Computed values

HSE06 predicts that Sr7ZnMn16F48 in #143 has an atomic volume of 15.0 Å^3/atom. r2SCAN predicts that LiCaBiMoO6 in #33 has an energy gain on self-trapping of an excess electron of 1.04 eV, a depth of the electron polaron state below the conduction band minimum of 2.15 eV and a self-trapping energy E_ST of an electron polaron on a metal or metalloid atom of 1.04 eV. r2SCAN gives the (11-20) surface plane of hexagonal PtPb a work function φ of 4.32 eV. r2SCAN+U gives TlY16Ni14PaO56 in #12 an atomic volume of 11.2 Å^3/atom. HSE06 gives BaPbO2 in #15 a calculated E_g^dir of 2.57 eV. the study of adsorption in HSE06+D4 (starting from r2SCAN's structures) gives the (0001) surface of ilmenite-type NiMnO3 in R-3 (slab: large) an energy of adsorption of CO from the D4-corrected HSE06 hybrid functional of -0.53 eV. HSE06 gives PbO in P4/nmm a net magnetic moment μ of 0.00 μ_B/atom. r2SCAN+rVV10 gives K6MgTa2(PO4)6 in #148 a ρ_calc of 3.34 g/cm^3, a formation energy ΔE_cp relative to the most competing phases of 8 meV/atom and an energy of cohesion of 5.57 eV/atom. r2SCAN predicts that the (0001) surface plane of Hf12Ti5N18 in #164 has a work function φ of 4.29 eV. r2SCAN gives orthorhombic perovskite cadmium hafnate a modulus of rigidity of 85 GPa and a modulus of elasticity in tension of 223 GPa. r2SCAN+rVV10 predicts that Y2Ge3Cl in Cmcm has a formation energy per atom of -1.15 eV/atom. PBEsol predicts that Rb3La4BiTiTa4O21 in #11 has an atomic volume of 16.4 Å^3/atom. r2SCAN gives NaCaZnSiC6 in #156 a bulk modulus B_0 of 94 GPa. r2SCAN+rVV10 predicts that chalcopyrite lithium indium telluride has a net magnetic moment μ of 0.00 μ_B/atom. r2SCAN+U gives NiAlCrO4 in #74 a bulk modulus B_0 of 197 GPa. r2SCAN+rVV10 predicts that 6H-boron nitride has a calculated energy gap of 5.72 eV. As measured, BN (hexagonal, P63/mmc) has a band gap of 6.4 eV (approximate). r2SCAN predicts that Ca2(O2)(OH)2 in R-3m has a calculated energy gap of 3.64 eV. r2SCAN predicts that the (14-50) surface of Y3IrPd3 in R-3 has a work function φ of 3.62 eV. r2SCAN predicts that MgNiPdIn in #216 has an atomic volume of 15.6 Å^3/atom. RPBE predicts that the (100) surface of NiSn in C2/m has an energy of hydrogen adsorption with the revised Perdew–Burke–Ernzerhof (RPBE) functional of -0.38 eV, an energy of chlorine adsorption with the revised Perdew–Burke–Ernzerhof (RPBE) functional of -0.64 eV and a DFT-RPBE ΔΔE_ads(H − Cl) of 0.26 eV. HSE06 predicts that B-type lutetium oxide has a calculated energy gap of 5.72 eV. In experiments on Lu2O3 (cubic, Ia-3), the band gap is 5.8 eV. r2SCAN gives ZnMo2O4 in #15 a net magnetic moment μ of 0.00 μ_B/atom. r2SCAN+rVV10, with faces that a learned potential relaxed and DFT didn't gives Zr7Se2S12 in #147 a formation energy of a 5 nm nanoparticle from MLIP-relaxed slabs (no DFT relaxation) of -1.627 eV/atom. HSE06 gives Li4WO5 in #79 a calculated E_g^dir of 4.86 eV. Measurements on Li4WO5 (P-1) find an optical gap of 4.12 eV (powder, absorption onset in UV-Vis diffuse reflectance). r2SCAN gives lutetium pyrosilicate in #96 a ρ_calc of 6.70 g/cm^3, a formation energy ΔE_cp relative to the most competing phases of 9 meV/atom and an energy of cohesion of 6.92 eV/atom. When Lu2Si2O7 (thortveitite type, monoclinic, C2/m) is measured, the density is 6.23 g/cm³. rev-vdW-DF2 gives lead sulfide in #194 a calculated energy gap of 0.18 eV. Experimentally, PbS (Fm-3m) has a band gap of 0.41 eV (powder, diffuse reflectance). r2SCAN+rVV10 gives the (201) surface plane of K3SbSe3 in #198 a surface formation energy of 0.34 J m⁻². r2SCAN gives ZrMnZn4 in #216 a bulk modulus B_0 of 97 GPa. r2SCAN+D3 gives PtSbI in #59 a modulus of rigidity of 19 GPa and a modulus of elasticity in tension of 48 GPa. r2SCAN gives LiP3H2 in P21/c a ρ_calc of 1.60 g/cm^3, a formation energy ΔE_cp relative to the most competing phases of 46 meV/atom and an energy of cohesion of 2.95 eV/atom. HSE06 predicts that antimony pentoxide in #56 has a formation energy per atom of -1.25 eV/atom. Measurements on Sb2O5 (C2/c) find a formation enthalpy of -234 kcal/mol, or -1.45 eV/atom (298 K). r2SCAN gives Fe9GaGe2 in #194 a formation energy per atom of -0.06 eV/atom.